DFT-HSE06 run on ordered Cd₀.₅Zn₀.₅Te [P3m1, no. 156], neutral Zn self-interstitial, 36-atom cell finished: calculated widest DOS gap near the Fermi level EF = 0.529 eV, calculated energy gap between occupied and unoccupied states = 0.529 eV
r2SCAN+SOC run on (110)-oriented Ga₂CuAu₄ surface [Pbam, no. 55], 10.9 Å film finished: DOS within ~0.2 eV of EF = 0.300 states/eV per atom
DFT-PBEsol run on MnNb2S6, neutral S vacancy (site 1 of 3) in a sheet, 27-atom cell (remark: not the ground state) finished: work function Φ = 5.41 eV
DFT-HSE06 run on rock-salt muriate of potash [Fm3̄m, no. 225], O substitutional on Cl, 12.5% O (remark: doubtful: the run may have ended in a false, metastable or unconverged electronic or spin state) finished: calculated widest DOS gap near the Fermi level EF = 2.540 eV, calculated energy gap between occupied and unoccupied states = 2.454 eV; vs experiment: undoped KCl (NaCl type, Fm-3m): band gap 8.5 eV
DFT-HSE06 run on Sc₃Si₅ [P1, no. 1], neutral missing Sc atom (8-fold site), 32-atom cell finished: DOS within ~0.4 eV of EF = 0.285 states/eV per atom
DFT-r2SCAN run on IrK₂Cl₂Br₄ [C2/m, no. 12] finished: atomic volume = 29.0 Å^3/atom
v2-sregTM run on Al₂GaZr [I4/mmm, no. 139], neutral Al-on-Zr antisite, 36-atom cell finished: DOS within ~0.4 eV of EF = 0.321 states/eV per atom
DFT-PBEsol run on CaHe2ZrF6 [Fm-3m], (110) surface, 12.1 Å film finished: surface energy γ = 0.50 J m⁻²
DFT-r2SCAN run on Ru₂SrSiP [I4mm, no. 107], neutral P-on-Ru antisite, 25-atom cell finished: mean outward displacement of first-shell atoms from the defect site = 0.087 angstrom, maximum displacement of a host atom from its unrelaxed position = 0.488 angstrom
rev-vdW-DF2 run on HfZr2S6 [P-31m], sheet, 1 layer finished: electron affinity (EA) = 5.42 eV
DFT-r2SCAN run on PdPt₅Fe₄ [P4/mmm, no. 123], Ni substitutional on Fe (site 2 of 2), 12.5% Ni finished: lattice parameter along the a axis = 2.737 angstrom, cell length c = 18.80 angstrom, mean dopant–neighbour distance over the 12 closest atoms = 2.677 angstrom, lattice volume change on a per-atom basis = -0.590 %
DFT-r2SCAN run on ordered Rb₀.₂₅K₀.₇₅InSbH [R3m, no. 160] finished: energy of mixing ΔE_mix (reference states: KInSbH and RbInSbH, both in space group R3m) = 0.370 meV/atom
HISS run on (100)-oriented BaH₂TeO₂F₄ surface [Pmn2₁, no. 31], 8.2 Å film finished: calculated direct gap Eg,dir = 7.105 eV; vs experiment: bulk BaH2TeO2F4 (Pmn21): optical gap 5.9 eV
PBEsol+D3(BJ) run on trisilver tetroxide, thin (010)-oriented layer, about 9 Å thick, with S for the outermost O finished: DOS within ~0.2 eV of EF = 0.414 states/eV per atom
DFT-PBEsol run on (100)-oriented CdBeSe₂ surface [Pmn2₁, no. 31], 11.7 Å film finished: calculated direct gap Eg,dir = 2.021 eV
DFT-PBEsol run on LaSrAsS [R3m, no. 160], neutral S self-interstitial, 28-atom cell, from the pure elements finished: E_form = 0.47 eV